Computed values

According to PBE+D3(BJ), β-Si3N4 (P63/m) (started as P63/m) has a mean high-frequency relative permittivity of 4.251. As measured, Si3N4 (P63/m) has an electronic permittivity of 4.
At the PBEsol level, Ag5PS4I2 (Amm2) (remark: doubtful) shows a mean high-frequency relative permittivity of 7.841 and a long-wavelength index of refraction (isotropic average) of 2.800.
At the PBEsol level, wurtzite ZnSe (P63mc) (+1% uniaxial strain along [0001], other dimensions held) (remark: doubtful) shows a mean high-frequency relative permittivity of 7.359 and a long-wavelength index of refraction (isotropic average) of 2.713. Measurements on unstrained ZnSe (F-43m) find an electronic permittivity of 5.7 and a refractive index of 2.41 (mid-infrared).
At the PBEsol level, In4GaAlP6 (Cm) (remark: doubtful) shows a mean high-frequency relative permittivity of 10.65.
According to PBEsol, magnesium telluride (MgTe) (P6422) has a mean high-frequency relative permittivity of 7.434.
According to PBE, aluminum tantalate (AlTaO4) (Cmmm) (+2% (100) biaxial strain) has a mean high-frequency relative permittivity of 4.667 and a long-wavelength index of refraction (isotropic average) of 2.160.
According to LDA, rhombohedral BTO (-3% (0001) biaxial strain) has a mean high-frequency relative permittivity of 5.908, a long-wavelength index of refraction (isotropic average) of 2.431 and an optical anisotropy Δn (n_e − n_o) of -0.081. Experiment gives unstrained BaTiO3 (P4mm) an electronic permittivity of 5.76 (approximate, square of visible refractive index 2.4) and a size of the birefringence of 0.064 (single crystal, at 600 nm). Experiment gives unstrained BaTiO3 (phase not stated) a refractive index of 2.42 (at 632.8 nm, above the Curie temperature).
According to PBE, rock-salt lead telluride (remark: doubtful) has a mean high-frequency relative permittivity of 26.95 and a long-wavelength index of refraction (isotropic average) of 5.192. As measured, PbTe (Fm-3m) has an electronic permittivity of 32.8 and a refractive index of 5.76 (at 8266 nm).
At the LDA level, CaBe2N2 (P-3m1) shows a mean high-frequency relative permittivity of 5.716, a long-wavelength index of refraction (isotropic average) of 2.391 and an optical anisotropy Δn (n_e − n_o) of 0.147.
According to PBE, zinc-blende boron phosphide (F-43m) has a mean high-frequency relative permittivity of 9.157, a long-wavelength index of refraction (isotropic average) of 3.026 and an optical anisotropy Δn (n_e − n_o) of 0.000. Experimentally, BP (F-43m) has an electronic permittivity of 8.2 (zinc-blende) and a refractive index of 3.1 (at 589 nm).
According to PBE+D3(BJ), SrHgPBr (Pmm2) (remark: doubtful) has a mean high-frequency relative permittivity of 7.819 and a long-wavelength index of refraction (isotropic average) of 2.796.
At the r²SCAN+D3(BJ) level, Al2NbSbO8 (Cm) shows a mean high-frequency relative permittivity of 3.663 and a long-wavelength index of refraction (isotropic average) of 1.914.
According to PBEsol, Ge3SnO8 (P2/m) (remark: doubtful) has a mean high-frequency relative permittivity of 4.550 and a long-wavelength index of refraction (isotropic average) of 2.133.
At the PBE level, cubic SbK3 (Fm-3m) (remark: doubtful) shows a mean high-frequency relative permittivity of 7.735 and a long-wavelength index of refraction (isotropic average) of 2.781.
According to PBEsol, wurtzite zinc telluride (P63mc) (remark: doubtful) has a mean high-frequency relative permittivity of 8.776. In experiments on ZnTe (F-43m), the electronic permittivity is 7.3 (optical dielectric constant).
At the r²SCAN+D4 level, MgZnO2 (P3m1) shows a mean high-frequency relative permittivity of 3.743, a long-wavelength index of refraction (isotropic average) of 1.935 and an optical anisotropy Δn (n_e − n_o) of -0.026.